{"compound": "ordered GaP0.8As0.2", "space_group": "R3m, rhombohedral", "method": "LDA", "volume [Å³/atom]": 20}
{"compound": "GaMo2C MAX phase", "space_group": "P6_3/mmc, hexagonal", "system": "uniaxial strain ε = -0.8% along [1-100]", "method": "PBEsol", "volume [Å³/atom]": 13}
{"compound": "Zr2Hf2CN3", "space_group": "R3m, rhombohedral", "method": "PET-OMat-S (machine-learned potential)", "volume [Å³/atom]": 12}
{"compound": "Cs3Cl2Br", "space_group": "P-6m2", "method": "PBE", "volume [Å³/atom]": 46}
{"compound": "Ge2Pb3C3Sn2", "space_group": "R3m", "method": "SevenNet-l3i5 (machine-learned potential)", "remark": "doubtful: it relaxed to a cell whose proportions differ from the given one's by over 8%", "volume [Å³/atom]": 23}
{"compound": "layered TiLiO2", "method": "rev-vdW-DF2", "volume [Å³/atom]": 9}
{"compound": "RuCoNiSi6", "space_group": "P3m1", "system": "at 15 GPa", "method": "PBE", "volume [Å³/atom]": 13}
{"compound": "NaCl-type WN", "method": "optB88-vdW", "volume [Å³/atom]": 10, "experiment": "WN (P-6m2): volume = 10.23 Å³/atom (diffraction)"}
{"compound": "niccolite (NiAs)", "method": "LDA", "volume [Å³/atom]": 13, "experiment": "volume = 14.07 Å³/atom (diffraction)"}
{"compound": "ScAlN2", "space_group": "C2/m", "method": "PBEsol", "volume [Å³/atom]": 10}
{"compound": "AlCu2Co2", "space_group": "Imm2, orthorhombic", "system": "uniaxial strain ε = -1% along [100]", "method": "EAM (force field)", "remark": "doubtful: it relaxed to a cell whose proportions differ from the given one's by over 8%", "volume [Å³/atom]": 12}
{"compound": "In4S3Se3", "space_group": "P2/m", "method": "vdW-DF", "volume [Å³/atom]": 27}
{"compound": "GeSi2N4", "space_group": "Imma", "method": "GFN1-xTB (tight binding)", "volume [Å³/atom]": 9}
{"compound": "rock-salt RbBr", "system": "-1.5% (110) biaxial strain", "method": "PBEsol", "volume [Å³/atom]": 39, "experiment": "unstrained RbBr (Fm-3m): volume = 40.65 Å³/atom (diffraction)"}
{"compound": "Rh2Th", "space_group": "P6_3/mmc, hexagonal", "system": "at 4.5 GPa", "method": "r²SCAN", "volume [Å³/atom]": 18, "experiment": "Rh2Th (P63/mmc) at ambient pressure: volume = 18.09 Å³/atom (diffraction)"}
{"compound": "antifluorite SnK2Cl6", "system": "+0.75% (001) biaxial strain", "method": "PBE", "volume [Å³/atom]": 30, "experiment": "unstrained SnK2Cl6 (Fm-3m): volume = 27.64 Å³/atom (diffraction)"}
{"compound": "tetragonal RuTa", "system": "relaxed from P4/mmm", "method": "PET-OMAD-S (machine-learned potential)", "volume [Å³/atom]": 15, "experiment": "volume = 15.79 Å³/atom (diffraction)"}
{"compound": "CaHfCd4Sb4", "space_group": "P2/m", "method": "PBEsol", "volume [Å³/atom]": 26}
{"compound": "MoGeSi", "space_group": "Cmcm, orthorhombic", "system": "+1% (010) biaxial strain", "method": "PET-MAD-S 1.6 (machine-learned potential)", "volume [Å³/atom]": 14}
{"compound": "NbCl2Br2", "space_group": "Cm, monoclinic", "system": "at 6 GPa", "method": "PBE+D3(BJ)", "volume [Å³/atom]": 22}
{"compound": "delafossite InAgO2", "method": "LDA+U", "volume [Å³/atom]": 14, "experiment": "volume = 14.63 Å³/atom (diffraction)"}
{"compound": "Sc3NiC4", "space_group": "Immm", "method": "SevenNet-0 (machine-learned potential)", "volume [Å³/atom]": 11}
{"compound": "beta-GaSe", "method": "LDA", "volume [Å³/atom]": 23, "experiment": "volume = 24.13 Å³/atom (diffraction)"}
{"compound": "PbCsI3", "space_group": "Pm-3m, cubic", "method": "PET-OMAD-S (machine-learned potential)", "volume [Å³/atom]": 49, "experiment": "PbCsI3 (Pnma): volume = 47.46 Å³/atom (295 K, diffraction)"}